Calculated properties

| crystal | symmetry | system | lab value | method | remark | result |
|---|---|---|---|---|---|---|
| Zn6GeO8 | Fm-3m, #225 | - | - | LDA | doubtful: it includes the strain energy of another functional's geometry | formation energy -1.72 eV/atom |
| Zr2WMo3 intermetallic | R-3m, #166 | - | - | PBEsol | - | calculated electronic band gap 0.00 eV |
| chalcopyrite MgSiN2 | - | (001)-plane biaxial strain: +3% | - | PBEsol on HSE06 bands + spin-orbit coupling | - | electron mobility (directional average, 300 K) 202.1 cm²/(V s); average in-plane electron mobility at 300 K (strain plane) 204.8 cm²/(V s); electron drift mobility at 300 K, perpendicular to the strain plane 196.8 cm²/(V s) |
| YSc2AlN4 | R-3m | +1.6% biaxial strain in the (10-10) plane | - | HSE06 | - | min. optical phonon freq. at Γ (imag. as negative) 120.2 cm^-1 |
| tungsten niobium carbide (WNbC2) | P31m, #157 | - | - | r²SCAN | - | density of states within about 0.4 eV of the Fermi energy 0.303 states/eV per atom |
| ZnSiN2 | R-3m, #166 | +1% [11-20] uniaxial strain, lateral dimensions fixed | - | r²SCAN | - | E_strain 1.432 meV atom⁻¹; uniaxial stress σ (positive in tension) 5.468 GPa |
| Y4ZnGa3 | P4/mmm | - | - | mBEEF | - | density of states within about 0.2 eV of the Fermi energy 0.493 states/eV per atom |
| Rh | P6_3/mmc, #194 | - | Rh (Fm-3m): volume = 13.75 Å³/atom (diffraction) | r²SCAN | - | volume per atom 13.7 A^3/atom |